OFR2 run on K2PdNiH6 [P-3m1] finished: mean atomic volume = 13.2 A^3/atom
DFT (PBEsol) run on Cu2ZnGeS3Te [P1], external pressure of 6 GPa finished: mean atomic volume = 18.8 A^3/atom
DFT (PBEsol) run on BiVF6 [R-3] (remark: doubtful: two programs disagree under PBEsol) finished: mean atomic volume = 15.8 A^3/atom
DFT (PBEsol) run on TaRhNi4 [F-43m], (111)-plane biaxial strain: -2% finished: mean atomic volume = 11.5 A^3/atom
PET-MAD-S 1.6 (machine-learned potential) run on RaSrSTe [P21/m], Pm order with 50% unlike pairs finished: mean atomic volume = 36.4 A^3/atom
DFT (PBEsol) run on Rh7Sn3 [C2/m], external pressure of 9 GPa finished: mean atomic volume = 14.8 A^3/atom
BLYP run on MgB2GeO6 [R-3] finished: mean atomic volume = 9.2 A^3/atom
BEEF-vdW run on SrPdO3 [P63/mmc] finished: mean atomic volume = 14.3 A^3/atom
PET-OMat-S (machine-learned potential) run on CoPdNi4 [C2/m], uniaxial strain ∥ [100]: +3% finished: mean atomic volume = 11.7 A^3/atom
PET-OMAD-S (machine-learned potential) run on HgMg2Zn2SeTe4 [Cm], (010)-plane biaxial strain: -1% finished: mean atomic volume = 29.7 A^3/atom
r2SCAN meta-GGA run on ScAgSn2Se4 [P-1], P2/m ordering finished: mean atomic volume = 24.5 A^3/atom
HSE06 hybrid DFT run on AgGaS2 [P-4m2] finished: mean atomic volume = 21.6 A^3/atom [experimental value: AgGaS2 (I-42d): volume = 21.15 Å³/atom (diffraction)]
MACE-MPA-0 (machine-learned potential) run on Sr2Ga2Bi [Cmmm], (001)-plane biaxial strain: +3% finished: mean atomic volume = 31.0 A^3/atom
r2SCAN meta-GGA run on MnWB [P4/mbm] (remark: doubtful) finished: mean atomic volume = 10.8 A^3/atom
DFT (PBEsol) run on Ga4Al3P6As [R3m], +0.5% biaxial strain in the (10-10) plane finished: mean atomic volume = 20.7 A^3/atom
r²SCAN+D3(BJ) run on C8H6N2O2S4 [P-1] finished: mean atomic volume = 12.2 A^3/atom [experimental value: volume = 12.81 Å³/atom (298 K, diffraction)]
PBE0 run on CsRbCu2F6 [I422], external pressure of 4 GPa finished: mean atomic volume = 14.5 A^3/atom
DFT (PBEsol) run on TiTaCo6 [Fm-3m] finished: mean atomic volume = 11.3 A^3/atom
PET-OMat-S (machine-learned potential) run on Ba4SnGeBi4 [Cm], (010)-plane biaxial strain: -1.2% finished: mean atomic volume = 39.0 A^3/atom
BEEF-vdW run on Ag4In [R-3m] finished: mean atomic volume = 20.0 A^3/atom
PET-MAD-S 1.6 (machine-learned potential) run on ordered Ti0.5Hf0.5N [R-3m] finished: mean atomic volume = 10.6 A^3/atom
AM05 run on rock salt BaO [Fm-3m] finished: mean atomic volume = 21.2 A^3/atom
DFT (PBEsol) run on Sc2GeTe [P63/mmc] finished: mean atomic volume = 22.5 A^3/atom
r2SCAN meta-GGA run on Na2LaScTe4 [P2/m] finished: mean atomic volume = 32.0 A^3/atom
SevenNet-0 (machine-learned potential) run on Ti3Co2NiSi3 [Cm], -0.75% biaxial strain in the (001) plane finished: mean atomic volume = 14.6 A^3/atom
rSCAN run on FeGa [Pm-3m] finished: mean atomic volume = 12.7 A^3/atom [experimental value: FeGa (R-3m): volume = 13.33 Å³/atom (diffraction)]
DFT (PBEsol) run on PtCo2PdNi4 [Pmmm] finished: mean atomic volume = 11.6 A^3/atom
DFT (PBEsol) run on CGeSi3 [Imm2] finished: mean atomic volume = 15.8 A^3/atom
DFT (PBEsol) run on CuSnF6 [I4/m] finished: mean atomic volume = 15.0 A^3/atom [experimental value: CuSnF6 (R-3): volume = 13.12 Å³/atom (diffraction)]
SevenNet-l3i5 (machine-learned potential) run on Lu6Cu2ZnAg3 [I4mm] finished: mean atomic volume = 21.4 A^3/atom
rev-vdW-DF2 run on Mo3TaSe8 [P-3m1] finished: mean atomic volume = 20.7 A^3/atom
EAM (force field) run on NiPdTi2 [Pm] (remark: doubtful) finished: mean atomic volume = 15.6 A^3/atom